Simulation summary

r²SCAN+rVV10 run on tetragonal Ti₂Cu₃ in P4/nmm, No. 129 finished: E_form = -0.14 eV/atom [observed: formation enthalpy = -46.8 kJ/mol, or -0.09701 eV/atom (calorimetry)]
r²SCAN+rVV10 run on rhombohedral BiSb₃Te₃ in R3m, No. 160 finished: magnetization M = 0.00 μ_B/atom
DFT-r2SCAN run on tetragonal Li₂PdH₂ in I4/mmm, No. 139 finished: electrical resistivity of a square nanowire 8 nm wide at 300 K (r2SCAN) = 26.0 μΩ-cm
DFT-HSE06 run on NdScSe3 in Pnma (remark: 4f levels left out) finished: computed band gap = 0.74 eV
isotropic Eliashberg theory in r²SCAN run on Zr6ON2 in Pnnm finished: superconducting critical temperature Tc (isotropic Migdal–Eliashberg, r2SCAN) = 4.5 K
HSE06 with independent particles, at long wavelengths run on tetragonal SrMnAsF in P4/nmm, No. 129 finished: HSE06 independent-particle birefringence in the long-wavelength limit = 0.238, zero-frequency refractive index n(0) from HSE06 bands in the IPA = 2.52
DFT-r2SCAN run on CaSnF4 in P4/mmm finished: elastic shear modulus = 31 GPa, Young's modulus (Y) = 83 GPa
DFT-HSE06 run on tetragonal CuGa₅Te₈ in P-42m, No. 111 finished: computed band gap = 1.00 eV
DFT-HSE06 run on MgIn2O4 in P4122 finished: computed band gap = 3.05 eV
r²SCAN's bands fitted to HSE06's (with spin-orbit coupling) run on monoclinic SnSi₂Te₆ in C2/c, No. 15, temperature: 300, bands: hse06, carriers: holes, doping: 19 finished: HSE06 band gap of the underlying bands, including spin–orbit coupling = 0.99 eV
r²SCAN+rVV10 run on (001) monoclinic Zr₂Nb₂C₃ surface in C2/m, No. 12 finished: E_surf = 2.59 J/m^2
optB86b-vdW run on K5AgO2S in P4/mmm finished: volumetric mass density = 2.48 g/cm³, decomposition energy ΔEd (compound minus competing phases) = 19 meV atom⁻¹
r²SCAN+rVV10 run on C15 TiCr₂ finished: elastic shear modulus = 81 GPa, Young's modulus (Y) = 216 GPa
ensemble Monte Carlo (on r²SCAN's valleys corrected by HSE06, with an input set by hand) run on ZnIn2Te4 in I-4, bands: hse06, direction: fastest, kelvin: 300, field: 100, length: 50, height: 0.34 (remark: with an input chosen by hand) finished: maximum of the electron velocity–field curve = 1.09 10⁷ cm/s, electric field to reach 90% of the maximum electron drift velocity = 9.7 kV/cm, electric field at peak electron drift velocity = 13 kV/cm, drop in electron drift velocity from its peak to its value at twice the peak field = 25 %, v_drift (electrons, F = 100 kV/cm) = 0.47 10⁷ cm/s, average electron energy at 100 kV/cm = 0.509 eV
r²SCAN+D4 run on triclinic AsTeS₂ in P1, No. 1 finished: bulk modulus B = 9 GPa
DFT-PBEsol run on Hf3C2O in C2/m finished: E_form = -1.58 eV/atom